| formula | symmetry | experimental value | functional | compression modulus [GPa] |
|---|---|---|---|---|
| terbium iron garnet (Fe5Tb3O12) | - | - | PBE0 | 168 |
| ZrSiS | P4/nmm | bulk modulus 141 GPa (tetragonal PbFCl-type, high-pressure synchrotron XRD) | HSE06 | 141 |